Nb3Sn2V3 (space group R32), +1.6% (0001) biaxial strain | rSCAN | density of states within about 0.2 eV of the Fermi level: 1.137 states/eV per atom
GaInO3 (space group R-3) | optB86b-vdW | calculated smallest direct gap: 1.994 eV [measured: GaInO3 (β-Ga2O3 type, C2/m): band gap = 3.3 eV (approximate)]
B20 iron monosilicide | DFT-PBE (remark: without LO-TO splitting) | highest zone-center phonon frequency: 467 cm⁻¹ [measured: highest zone-centre phonon = 466 cm⁻¹ (cubic, single crystal, 20 K, infrared reflectivity with Kramers-Kronig analysis)]
Ga3NPAs (space group Cm), +2% biaxial strain in the (001) plane | DFT-PBEsol | lattice constant a: 12.47 Å | lattice constant b: 3.747 Å | lattice constant c: 5.073 Å | density: 5.090 g/cm³ | mean distance to the nearest neighbour: 2.127 Å | shortest distance from Ga to its first shell of neighbours: 1.963 Å